DFT results

Formula  Space group  Case  Theory  Remark  Result  expt.
Pt3NiSi4  Pmc21  +1.5% biaxial strain in the (001) plane  DFT (PBE)  -  density of states N(E) averaged over approximately EF ± 0.4 eV 0.302 states/eV per atom; mean in-plane normal stress in the tension-positive convention 3.341 GPa  -
C5 Si4 Sn1  P3m1, no. 156  -  r2SCAN meta-GGA  -  harmonic average of the effective mass of holes over crystal directions 0.585 m_e  -
C4 Ge1 Pb5  P3m1, no. 156  -  DFT (PBEsol)  -  mass density 9.287 g/cm3; mean nearest-neighbour distance 2.335 Å; a-axis lattice constant 3.816 Å; length of lattice vector c 16.40 Å; mean first-shell distance at the Pb site 2.314 Å  -
layered perovskite Sr2TiO4  -  biaxial ε∥ = -0.75%, (100) plane  rigid-ion Morse (force field)  -  lowest optical phonon frequency at Γ (imaginary shown as negative) 109.5 cm-1  -
Ge1 Ni1 Si1 Ti1  Pmn21, no. 31  -  DFT (PBE)  -  density of states N(E) averaged over approximately EF ± 0.2 eV 0.341 states/eV per atom  -
N8 Si3 Zr3  C2, no. 5  at 8 gigapascals  DFT (PBEsol)  -  atomic volume 11.2 Å^3/atom  -
Ta2NbVO10  Pm  at 4.5 GPa  PBE+U  -  calculated minimum direct band gap 1.893 eV  -
α-quartz SiO2  P3221, no. 154  biaxial ε∥ = -1%, (0001) plane  LAK  -  atomic volume 12.3 Å^3/atom  unstrained SiO2 (P3221): volume 12.55 Å³/atom (diffraction)
MgAg2Al  Fm-3m  -  r2SCAN meta-GGA  -  atomic volume 16.8 Å^3/atom  -
Br3 K1 Li1  R3c, no. 161  in the unit cell of KAgBr3  DFT (PBE)  -  density of states N(E) averaged over approximately EF ± 0.2 eV 1.448 states/eV per atom  -
Ag  Fm-3m  -2% uniaxial strain along [001]  DFT (PBE)  -  mass density 10.10 g/cm3; mean nearest-neighbour distance 2.914 Å; shortest Ag–neighbor distance in the first coordination shell 2.914 Å; longest Ag–neighbour distance in the first coordination sphere 2.956 Å; mean strain normal to the load axis 0.862 %  unstrained Ag (cubic, Fm-3m): density 10.49 g/cm³
B2 C1 Ni2 Pr1  I4/mmm, no. 139  -  DFT (PBEsol)  -  a-axis lattice constant 3.591 Å; length of lattice vector c 10.07 Å; mass density 7.467 g/cm3; mean nearest-neighbour distance 1.860 Å; shortest B–neighbor distance in the first coordination shell 1.496 Å; longest B–neighbour distance in the first coordination sphere 1.496 Å  a = 3.712, c = 10.036 Å (diffraction)
Co1 Fe1 Si1  P-3m1, no. 164  +2.4% biaxial strain in (0001), no Poisson relaxation  PET-OMat-S (machine-learned potential)  -  elastic strain energy 17.82 meV per atom; mean in-plane normal stress in the tension-positive convention 10.30 GPa  -
BiSb3Se6  -  sheet  DFT (PBEsol)  -  mean nearest-neighbour distance 2.805 Å; separation of the outermost nuclei along the surface normal 6.901 Å; a-axis lattice constant 4.023 Å; unit cell dimension b 6.982 Å; mean first-shell distance at the Se site 2.895 Å  -
C1 Ga2 S1  P3m1, no. 156  biaxial ε∥ = +1%, (0001) plane  PET-OMAD-S (machine-learned potential)  without LO-TO splitting  ω_max(Γ) 617 cm-1  -
Co3ZnN  Pm-3m  no spin  revPBE  -  density of states N(E) averaged over approximately EF ± 0.4 eV 1.228 states/eV per atom  -
H1 Na1 O1  Pbcm, no. 57  biaxial ε∥ = +1.5%, (010) plane  DFT (PBEsol)  -  a-axis lattice constant 3.137 Å; unit cell dimension b 5.893 Å; length of lattice vector c 6.297 Å; mass density 2.282 g/cm3; mean nearest-neighbour distance 1.445 Å; shortest H–neighbor distance in the first coordination shell 0.989 Å  unstrained H1 Na1 O1 (Cmcm): density 2.03 g/cm³
GaB3N3P  P3m1  -  r²SCAN+D3(BJ)  -  mass density 2.779 g/cm3; mean nearest-neighbour distance 1.684 Å; a-axis lattice constant 2.875 Å; length of lattice vector c 14.62 Å; mean bond length between the Ga site and its 3 nearest neighbours 1.716 Å  -
ZrNF  F-43m  -1% uniaxial strain along [001]  DFT (PBE)  -  calculated minimum direct band gap 3.699 eV  -
Cu2 Ni6 Pd1 Sn3  P-3m1, no. 164  -4.5% biaxial strain in (0001), no Poisson relaxation  DFT (PBEsol)  -  mean nearest-neighbour distance 2.443 Å; shortest Cu–neighbor distance in the first coordination shell 2.432 Å; longest Cu–neighbour distance in the first coordination sphere 2.575 Å  -
B2 RuAl  Pm-3m, no. 221  -  DFT-LDA  -  atomic volume 12.9 Å^3/atom  volume 13.39 Å³/atom (diffraction)
Bi2Te3  R-3m  -0.8% biaxial strain in the (0001) plane  PET-OMAD-S+D3(BJ) (machine-learned potential)  without LO-TO splitting  ω_max(Γ) 140 cm-1  unstrained Bi2Te3 (R-3m): highest zone-centre phonon 137.6 cm⁻¹ (4 K, Raman scattering)
La1 Mn1 O4 Y1  I4mm, no. 107  -  DFT-LDA  doubtful: it includes the strain energy of another functional's geometry  ΔEf -2.99 eV per atom  -
Al2 Ba1 O6 Zr1  P4/mmm, no. 123  -  MACE-MPA-0 (machine-learned potential)  -  shear modulus (VRH average) 109.7 GPa; Young's modulus E in the Hill approximation 272.2 GPa; stiffness matrix element C11 286.4 GPa; stiffness matrix element C12 153.6 GPa; stiffness matrix element C13 100.5 GPa; stiffness matrix element C33 298.6 GPa  -